rVV10 run on C6Cl2N2S4 (P21/c, No. 14), -1.2% biaxial strain in the (001) plane finished: atomic volume = 16.2 Å³ per atom [experiment: unstrained C6Cl2N2S4 (P21/c): volume = 16.90 Å³/atom (293 K, diffraction)]
DFT-LDA run on InNiPd3Sb (P3m1, No. 156) finished: calculated energy gap = 0.00 eV
PBEsol+D3(BJ) run on CdHgSe2 (P-4m2) finished: GH = 11.71 GPa, polycrystalline Young's modulus (Hill) = 33.12 GPa, single-crystal elastic constant C11 = 88.83 GPa, single-crystal elastic constant C12 = 46.91 GPa, single-crystal elastic constant C13 = 60.11 GPa, single-crystal elastic constant C33 = 70.51 GPa
AM05 run on Ba2Cu2MnO2Se2 (I4/mmm) finished: magnetization M = 0.47 μB per atom
r2SCAN meta-GGA run on CoGe2Hf2NiSi2 (Pm, No. 6), Pm order with 75% unlike pairs finished: density of states within about 0.4 eV of the Fermi energy = 0.386 states/eV per atom
DFT (PBEsol) run on BaO6Sr5 (C2/m, No. 12) (remark: doubtful) finished: hole effective mass mh* harmonically averaged over directions = 1.088 m_0
HSE06 hybrid DFT run on LaLiSe2 (R-3m, No. 166) finished: ΔHf = -1.93 eV/atom
DFT (PBEsol) run on Al2Co2Ni (R3m, No. 160) finished: lowest zone-center optical phonon frequency (negative if imaginary) = 187.0 1/cm
r2SCAN meta-GGA run on Al3Sb2Se (Immm, No. 71) finished: crystallographic density Dx = 5.018 g cm⁻³, average nearest-neighbour interatomic distance = 2.779 Å, unit cell dimension a = 3.984 Å, unit-cell parameter b = 5.603 Å, c-axis length = 11.96 Å, mean distance d_avg of the 6 nearest atoms from the Al site = 2.813 Å
r2SCAN meta-GGA run on zinc telluride (P6422, No. 181) finished: ΔHf = -0.41 eV/atom [experiment: ZnTe (zincblende, F-43m): formation enthalpy = -119.2 kJ/mol (298 K)]
DFT-LDA run on Co6TaTi5 (Cmmm, No. 65), at 20 GPa finished: density of states within about 0.4 eV of the Fermi energy = 1.093 states/eV per atom, highest spin moment of any atom = 0.000 Bohr magnetons
SevenNet-l3i5 (machine-learned potential) run on Ir5Pd (Cmmm, No. 65) finished: bulk modulus B0 = 313 GPa
SevenNet-l3i5 (machine-learned potential) run on AuCs4O2RbSe (P4/mmm, No. 123) finished: lowest zone-center optical phonon frequency (negative if imaginary) = -27.85 1/cm
rVV10 run on C13H6Se12 (P-1, No. 2) (remark: doubtful: the gap is so narrow that the bands may be inverted) finished: hole effective mass mh* harmonically averaged over directions = 0.851 m_0
r2SCAN meta-GGA run on BeCuGaSe3 (Cc) finished: ΔHf = -0.67 eV/atom
MS1 run on Br6HfHg3Se2 (P21/c, No. 14) (remark: doubtful: it includes the strain energy of another functional's geometry) finished: ΔHf = -0.86 eV/atom